Calculated properties

Q: What does SevenNet-l3i5 (machine-learned potential) give for Sn7S2SeTe4 (R3m)?
A: The elastic modulus C44 is 8.91 GPa, the isotropic Poisson ratio (VRH) is 0.355, the polycrystalline longitudinal elastic wave velocity vl is 2.862 km/s, the S-wave velocity of the polycrystalline material is 1.359 km/s and the Debye temperature from elastic constants is 146.5 K.

Task: estimate the SevenNet-l3i5 (machine-learned potential) result for trigonal Co2PbF6 (P-31m, no. 162).
Answer: elastic modulus C44 27.85 GPa, isotropic Poisson ratio (VRH) 0.356, polycrystalline longitudinal elastic wave velocity vl 4.092 km/s, S-wave velocity of the polycrystalline material 1.936 km/s and Debye temperature from elastic constants 262.8 K

Q: What does MACE-MPA-0 (machine-learned potential) give for tetragonal AlInIr6 (P4/mmm, no. 123)?
A: The elastic modulus C44 is 133.7 GPa, the isotropic Poisson ratio (VRH) is 0.327, the polycrystalline longitudinal elastic wave velocity vl is 4.766 km/s, the S-wave velocity of the polycrystalline material is 2.417 km/s and the Debye temperature from elastic constants is 326.2 K.

Q: What does MACE-MPA-0 (machine-learned potential) give for tetragonal Fe5VTa4 (P4/mmm, no. 123)?
A: The elastic modulus C44 is 75.21 GPa, the isotropic Poisson ratio (VRH) is 0.354, the polycrystalline longitudinal elastic wave velocity vl is 4.668 km/s, the S-wave velocity of the polycrystalline material is 2.220 km/s and the Debye temperature from elastic constants is 309.9 K.

Q: What does PET-OMat-S (machine-learned potential) give for tetragonal InAu2Pu2 (P4/mbm, no. 127) (remark: not the ground state)?
A: The elastic modulus C44 is 36.86 GPa, the isotropic Poisson ratio (VRH) is 0.356, the polycrystalline longitudinal elastic wave velocity vl is 2.702 km/s, the S-wave velocity of the polycrystalline material is 1.279 km/s and the Debye temperature from elastic constants is 146.7 K.

Task: estimate the PET-OMat-S (machine-learned potential) result for tetragonal AgAu (I41/amd, no. 141) (initial space group I41/amd).
Answer: elastic modulus C44 33.82 GPa, isotropic Poisson ratio (VRH) 0.401, polycrystalline longitudinal elastic wave velocity vl 3.172 km/s, S-wave velocity of the polycrystalline material 1.288 km/s and Debye temperature from elastic constants 166.1 K

Q: What does EAM (force field) give for tetragonal PtAu7 (I4/mmm, no. 139)?
A: The elastic modulus C44 is 41.68 GPa, the isotropic Poisson ratio (VRH) is 0.420, the polycrystalline longitudinal elastic wave velocity vl is 3.256 km/s, the S-wave velocity of the polycrystalline material is 1.207 km/s and the Debye temperature from elastic constants is 159.6 K.

Q: What does SevenNet-0 (machine-learned potential) give for hexagonal GaMo3C2 (P63/mmc, no. 194)?
A: The elastic modulus C44 is 59.38 GPa, the isotropic Poisson ratio (VRH) is 0.413, the polycrystalline longitudinal elastic wave velocity vl is 5.938 km/s, the S-wave velocity of the polycrystalline material is 2.290 km/s and the Debye temperature from elastic constants is 333.5 K.

Q: What does SevenNet-l3i5 (machine-learned potential) give for tetragonal ZnMgBa2N (P4/mmm, no. 123)?
A: The elastic modulus C44 is 16.60 GPa, the isotropic Poisson ratio (VRH) is 0.243, the polycrystalline longitudinal elastic wave velocity vl is 3.277 km/s, the S-wave velocity of the polycrystalline material is 1.911 km/s and the Debye temperature from elastic constants is 205.8 K.

Task: estimate the EAM (force field) result for tetragonal AlTaTi2 (P4/mmm, no. 123) (remark: doubtful: it relaxed to a cell whose proportions differ from the given one's by over 8%).
Answer: elastic modulus C44 62.91 GPa and isotropic Poisson ratio (VRH) 0.355

Q: What does PET-OMat-S (machine-learned potential) give for rhombohedral LuNaSe2 (R-3m, no. 166) (at the lattice parameters of NaGdSe2)?
A: The elastic modulus C44 is 15.74 GPa, the isotropic Poisson ratio (VRH) is 0.214, the polycrystalline longitudinal elastic wave velocity vl is 3.236 km/s, the S-wave velocity of the polycrystalline material is 1.952 km/s and the Debye temperature from elastic constants is 215.3 K.

Q: What does DFT-PBEsol give for NbNi2Sn (Fm-3m)?
A: The elastic modulus C44 is 82.33 GPa, the isotropic Poisson ratio (VRH) is 0.397, the polycrystalline longitudinal elastic wave velocity vl is 5.108 km/s, the S-wave velocity of the polycrystalline material is 2.113 km/s and the Debye temperature from elastic constants is 293.2 K.
As measured, it has a Debye temperature of 206 K (calorimetric, low-temperature specific heat).

Task: estimate the PET-MAD-S 1.6 (machine-learned potential) result for tetragonal ZrSi5C6 (P-4m2, no. 115) (remark: doubtful: the cell is unstable against strain in DFT).
Answer: elastic modulus C44 88.97 GPa, isotropic Poisson ratio (VRH) 0.265, polycrystalline longitudinal elastic wave velocity vl 9.544 km/s, S-wave velocity of the polycrystalline material 5.396 km/s and Debye temperature from elastic constants 797.4 K

Q: What does MACE-MPA-0 (machine-learned potential) give for trigonal W2CrTa3C3 (P3m1, no. 156) (at the lattice parameters of Ta3NbW2C3)?
A: The elastic modulus C44 is 56.29 GPa, the isotropic Poisson ratio (VRH) is 0.311, the polycrystalline longitudinal elastic wave velocity vl is 4.832 km/s, the S-wave velocity of the polycrystalline material is 2.532 km/s and the Debye temperature from elastic constants is 355.0 K.

Q: What does PET-OMat-S (machine-learned potential) give for tetragonal Ag4Ni2PtCo (I4mm, no. 107)?
A: The elastic modulus C44 is 59.54 GPa, the isotropic Poisson ratio (VRH) is 0.360, the polycrystalline longitudinal elastic wave velocity vl is 4.022 km/s, the S-wave velocity of the polycrystalline material is 1.879 km/s and the Debye temperature from elastic constants is 255.9 K.

Q: What does PET-MAD-S 1.6 (machine-learned potential) give for tetragonal AlPt2CaSi (P4/nmm, no. 129)?
A: The elastic modulus C44 is 45.91 GPa, the isotropic Poisson ratio (VRH) is 0.385, the polycrystalline longitudinal elastic wave velocity vl is 4.031 km/s, the S-wave velocity of the polycrystalline material is 1.742 km/s and the Debye temperature from elastic constants is 223.5 K.

Task: estimate the PET-OMat-S (machine-learned potential) result for Co2VSi2 (I4/mmm).
Answer: elastic modulus C44 47.64 GPa, isotropic Poisson ratio (VRH) 0.353, polycrystalline longitudinal elastic wave velocity vl 6.713 km/s, S-wave velocity of the polycrystalline material 3.200 km/s and Debye temperature from elastic constants 461.6 K

Task: estimate the MACE-MPA-0 (machine-learned potential) result for Ga5B2P4Sb3 (R3m).
Answer: elastic modulus C44 30.73 GPa, isotropic Poisson ratio (VRH) 0.295, Vickers hardness HV from an empirical formula 5.261 GPa, polycrystalline longitudinal elastic wave velocity vl 5.002 km/s, S-wave velocity of the polycrystalline material 2.698 km/s and Debye temperature from elastic constants 323.5 K

Task: estimate the EAM (force field) result for hexagonal Ag2NiCo (P-6m2, no. 187).
Answer: elastic modulus C44 33.68 GPa, isotropic Poisson ratio (VRH) 0.363, polycrystalline longitudinal elastic wave velocity vl 4.430 km/s, S-wave velocity of the polycrystalline material 2.056 km/s and Debye temperature from elastic constants 283.3 K

Task: estimate the PET-OMAD-S (machine-learned potential) result for tetragonal GaIn4Sc5 (P4/mmm, no. 123).
Answer: elastic modulus C44 57.87 GPa, isotropic Poisson ratio (VRH) 0.274, polycrystalline longitudinal elastic wave velocity vl 4.502 km/s, S-wave velocity of the polycrystalline material 2.512 km/s and Debye temperature from elastic constants 302.5 K

Q: What does DFT-PBEsol give for Ti4InN3 (P63/mmc)?
A: The elastic modulus C44 is 140.6 GPa, the isotropic Poisson ratio (VRH) is 0.218, the polycrystalline longitudinal elastic wave velocity vl is 7.917 km/s, the S-wave velocity of the polycrystalline material is 4.753 km/s and the Debye temperature from elastic constants is 691.9 K.

Q: What does PET-OMat-S (machine-learned potential) give for tetragonal Mo2W2AlTa (I4/mmm, no. 139)?
A: The elastic modulus C44 is 87.01 GPa, the isotropic Poisson ratio (VRH) is 0.354, the polycrystalline longitudinal elastic wave velocity vl is 4.933 km/s, the S-wave velocity of the polycrystalline material is 2.348 km/s and the Debye temperature from elastic constants is 311.1 K.

Q: What does DFT-r2SCAN give for tetragonal MgB2Te4 (I4/m, no. 87)?
A: The elastic modulus C44 is 10.14 GPa, the isotropic Poisson ratio (VRH) is 0.240, the polycrystalline longitudinal elastic wave velocity vl is 3.168 km/s, the S-wave velocity of the polycrystalline material is 1.852 km/s and the Debye temperature from elastic constants is 204.6 K.

Task: estimate the PET-MAD-S 1.6 (machine-learned potential) result for tetragonal SnCa2O4 (I4/mmm, no. 139) (at 16 GPa).
Answer: elastic modulus C44 60.59 GPa, isotropic Poisson ratio (VRH) 0.317, polycrystalline longitudinal elastic wave velocity vl 7.913 km/s, S-wave velocity of the polycrystalline material 4.094 km/s and Debye temperature from elastic constants 588.4 K

Task: estimate the DFT-PBEsol result for tetragonal IrSr2O4 (I4/mmm, no. 139) (remark: doubtful).
Answer: elastic modulus C44 59.15 GPa, isotropic Poisson ratio (VRH) 0.315, polycrystalline longitudinal elastic wave velocity vl 5.583 km/s, S-wave velocity of the polycrystalline material 2.899 km/s and Debye temperature from elastic constants 405.0 K

Task: estimate the PET-OMAD-S (machine-learned potential) result for rhombohedral W3TiS6Se2 (R-3m, no. 166).
Answer: elastic modulus C44 43.12 GPa, isotropic Poisson ratio (VRH) 0.274, polycrystalline longitudinal elastic wave velocity vl 4.148 km/s, S-wave velocity of the polycrystalline material 2.314 km/s and Debye temperature from elastic constants 293.7 K

Task: estimate the HSE12s+SOC result for tetragonal TaScN2O (P4mm, no. 99) (at 10 GPa).
Answer: elastic modulus C44 -44.52 GPa

Task: estimate the PET-OMat-S (machine-learned potential) result for tetragonal MoTiNb2 (P4/mmm, no. 123).
Answer: elastic modulus C44 13.54 GPa, isotropic Poisson ratio (VRH) 0.421, polycrystalline longitudinal elastic wave velocity vl 4.958 km/s, S-wave velocity of the polycrystalline material 1.835 km/s and Debye temperature from elastic constants 239.7 K
Experimentally, MoTiNb2 (alloy, Im-3m) has a Debye temperature of 322 K (calorimetric, T^3 term of low-temperature heat capacity).

Q: What does MACE-MPA-0 (machine-learned potential) give for tetragonal Cd3Au4Mn (I4/mmm, no. 139)?
A: The elastic modulus C44 is 39.40 GPa, the isotropic Poisson ratio (VRH) is 0.413, the polycrystalline longitudinal elastic wave velocity vl is 2.926 km/s, the S-wave velocity of the polycrystalline material is 1.125 km/s and the Debye temperature from elastic constants is 142.8 K.

Task: estimate the DFT-HSE06 result for cubic AlAgNiTa (F-43m, no. 216).
Answer: elastic modulus C44 84.18 GPa and isotropic Poisson ratio (VRH) 0.377

Task: estimate the MACE-MPA-0+D3(BJ) (machine-learned potential) result for BaGa2HfO6 (R-3).
Answer: elastic modulus C44 21.95 GPa, isotropic Poisson ratio (VRH) 0.321, polycrystalline longitudinal elastic wave velocity vl 5.012 km/s, S-wave velocity of the polycrystalline material 2.571 km/s and Debye temperature from elastic constants 345.5 K

Task: estimate the MACE-MPA-0 (machine-learned potential) result for Cs2RhCl4IBr (I4mm) (remark: doubtful: it relaxed to a cell whose proportions differ from the given one's by over 8%).
Answer: elastic modulus C44 5.02 GPa, isotropic Poisson ratio (VRH) 0.287, polycrystalline longitudinal elastic wave velocity vl 2.021 km/s, S-wave velocity of the polycrystalline material 1.104 km/s and Debye temperature from elastic constants 111.0 K